trigonal As1 Br1 Cd2 (space group P3m1), (112̄0) facet, 6.7 Å thick film by GGA-PBEsol -> computed E_g 1.11 eV
half-Heusler zirconium nickel tin by LAK -> computed E_g 0.71 eV [experiment: band gap = 0.45 eV (half-Heusler, single crystal, optical reflectivity with Kramers-Kronig analysis)]
2H-silicon carbide, (101̄0) facet, film thickness: 10.7 Å, termination: H by HSE06@PBE -> computed E_g 3.72 eV [experiment: bulk SiC (2H, P63mc): band gap = 3.3 eV (298 K, indirect, approximate)]
HfTi2Si3O12 (space group P1) by r²SCAN -> computed E_g 4.78 eV
orthorhombic indium antimonide (space group Pmmn), (010) facet, 6.1 Å thick film by WC -> computed E_g 0.00 eV [experiment: bulk InSb (F-43m): band gap = 0.17 eV (298 K)]
tetragonal Si2 Sn1 (space group I4/mmm) by vdW-DF-cx -> computed E_g 0.00 eV
monoclinic aluminum monoselenide (space group C2/m), nanosheet, layer count 4 by rev-vdW-DF2 -> computed E_g 1.35 eV
epsilon-indium monoselenide by PBE+D3(BJ) -> computed E_g 0.32 eV [experiment: band gap = 1.31 eV (4 K, near-band-edge photoluminescence peak)]
Ga2PSb (space group Pmn21) by PBE+D3 -> computed E_g 0.00 eV
monoclinic O2 S1 Te1 Zr2 (space group P2₁), (100) facet, 5.8 Å thick film by HSE06@PBE -> computed E_g 2.03 eV
orthorhombic Br2 Cr2 I1 Sb1 (space group Pmm2), nanosheet, layer count 2 by HSE03 -> computed E_g 0.00 eV
Au1 In1 Sn2, film, in (110) orientation,, around 7 Å in thickness, indices relative to the ordered structure's axes by WC -> computed E_g 0.00 eV
orthorhombic ordered Si₀.₃₇₅Ge₀.₆₂₅ (space group Amm2) by HSE03 -> computed E_g 0.63 eV
hexagonal gallium(II) sulfide, nanosheet, layer count 2 by r2SCAN+D3(BJ) -> computed E_g 2.39 eV [experiment: GaS (beta-GaS, hexagonal layered, P63/mmc): band gap = 2.44 eV (few layers, 10.3 nm, spectroscopic imaging ellipsometry)]
Cd5STe4 (space group Cm) by r²SCAN -> computed E_g 0.69 eV
monoclinic aluminum chloride (space group C2/m), nanosheet, thickness 1 layer by LDA -> computed E_g 5.38 eV
monoclinic Ge3 Hf3 N8 (space group C2) by GGA-PBE -> computed E_g 1.77 eV
orthorhombic N5 Ta1 Ti2 V1 Zr1 (space group Imm2) by AM05 -> computed E_g 0.00 eV
2H-tin disulfide (space group P3̄m1), nanosheet, thickness 1 layer by PBE+D3(BJ) -> computed E_g 1.57 eV [experiment: SnS2 (P-3m1): band gap = 2.27 eV (monolayer)]
RuCuAl4 (space group P4/mmm), (101) surface, 13.4 Å film by GGA-PBEsol -> computed E_g 0.00 eV
HfO2 (space group P21212), (010) surface, 10.3 Å film by HSEsol -> computed E_g 3.65 eV [experiment: bulk HfO2 (monoclinic, P21/c): band gap = 6.0 eV (approximate)]
GaAlO3 (space group R-3) by GGA-PBE -> computed E_g 3.85 eV [experiment: GaAlO3 (alloy, R-3c): band gap = 6.45 eV (film, XPS energy-loss onset)]
orthorhombic Li3 P1 S2 Se2 (space group Fmm2), (110) facet, 14.4 Å thick film by HSE06@PBE (remark: doubtful: the step to a band edge, which was taken from another method's bands, may not hold here) -> computed E_g 3.19 eV
orthorhombic Al2 Cu1 Mg1 (space group Cmcm), (001) facet, 10.6 Å thick film by r²SCAN -> computed E_g 0.00 eV